Calculated properties

TiFe2Co2Au in Imm2
functional: TM
remark: doubtful
magnetic moment: 1.11 μ_B/atom

Ni4SnSiO8 in F-43m
functional: HSE06
magnetic moment: 0.57 μ_B/atom

CrSiTe3 in R-3
functional: MS1
magnetic moment: 0.60 μ_B/atom
experiment: saturation moment per atom 0.572 μB (single crystal, 2 K, SQUID magnetometry)

VHf2S2Se4 in C2, on the lattice of SnHf2S2Se4
functional: BEEF-vdW
magnetic moment: 0.11 μ_B/atom

Ta2CrCo in Fm-3m
functional: r2SCAN+SOC
magnetic moment: 0.28 μ_B/atom

CoPdAgIn in Pmmm
functional: vdW-DF-C09
remark: doubtful: it relaxed to a cell whose proportions differ from the given one's by over 8%
magnetic moment: 0.25 μ_B/atom

WAgPtNi in I-4m2, cell parameters taken from WRhPtNi
functional: r2SCAN+rVV10
magnetic moment: 0.00 μ_B/atom

PtNi2Co3 in P4/mmm
functional: r2SCAN+rVV10
magnetic moment: 1.25 μ_B/atom

InGeCrF6 in P3, cell parameters taken from InSnCrF6
functional: DD-r2SCANH
magnetic moment: 0.33 μ_B/atom

MnFe2In in Fm-3m
functional: PBEsol+SOC
magnetic moment: 0.51 μ_B/atom

CrAl in Cmcm
functional: HSE06
remark: doubtful: it relaxed to a cell whose proportions differ from the given one's by over 8%
magnetic moment: 2.00 μ_B/atom

Mn2CoSn in F-43m, -1% biaxial strain in the (111) plane
functional: SCAN
remark: doubtful: the run may have ended in a false, metastable or unconverged electronic or spin state
magnetic moment: 2.24 μ_B/atom
experiment: unstrained Mn2CoSn (F-43m): saturation moment per atom 0.745 μB (polycrystal, 5 K, SQUID)

CaCoF6 in R-3m
functional: mBEEF
magnetic moment: 0.62 μ_B/atom

CuV2O6 in P-1, +1% uniaxial strain along [001]
functional: HSEsol
magnetic moment: 0.11 μ_B/atom

WNi4 in R-3m
functional: PBEsol
magnetic moment: 0.33 μ_B/atom

Fe3Ni5 in P2/m
functional: HSE06
magnetic moment: 1.68 μ_B/atom

NdHI2 in P63/mmc, +1.5% shear strain between [11-20] and [0001]
functional: r2SCAN+SOC
magnetic moment: 0.75 μ_B/atom

Fe2Ni2Al in R-3m
functional: LDA
magnetic moment: 1.08 μ_B/atom

TaMn2S6 in C2/m
functional: r2SCAN+rVV10
magnetic moment: 0.58 μ_B/atom

MnSi4 in I4/mmm
functional: LDA
magnetic moment: 0.07 μ_B/atom

TbAgTe2 in P-421m, at 1.5 GPa
functional: HSE06
magnetic moment: 0.00 μ_B/atom

tau-MnAl, -0.5% strain applied along the [100] axis
functional: HSE06
magnetic moment: 1.83 μ_B/atom

Co8RhPt in P4/m
functional: GAM
magnetic moment: 1.62 μ_B/atom

Ru4S3OCl4 in P3m1
functional: LDA
magnetic moment: 0.00 μ_B/atom

FeF4 in Cmmm
functional: rev-vdW-DF2
remark: not the ground state
magnetic moment: 0.00 μ_B/atom

L10 IrMn in P4/mmm, +0.75% strain applied along the [001] axis
functional: PBEsol
magnetic moment: 0.00 μ_B/atom

Co5Si in Cmmm
functional: HSE06
magnetic moment: 1.47 μ_B/atom

FeCN2 in P-6m2
functional: optPBE-vdW
magnetic moment: 0.00 μ_B/atom

Nd3BaN in Pm-3m
functional: HSE06
magnetic moment: 2.21 μ_B/atom

Rh8CoNi in P2/m
functional: PBEsol
magnetic moment: 0.29 μ_B/atom

MnPd2PtO6 in Cmmm
functional: TASK
magnetic moment: 0.48 μ_B/atom

ZrMnZn4 in F-43m
functional: r2SCAN+rVV10
magnetic moment: 0.20 μ_B/atom